First-principles data

When BaSi2 (P6/mmm) at ambient pressure is measured, the volume is 26.87 Å³/atom (diffraction). DFT (PBE) predicts that BaSi₂ (space group P6/mmm, hexagonal) (at a pressure of 0.5 GPa) has an atomic volume of 25.3 Å^3/atom. SevenNet-0 (machine-learned potential) gives MgSn₂O₄ (space group R3m, rhombohedral) an atomic volume of 14.4 Å^3/atom.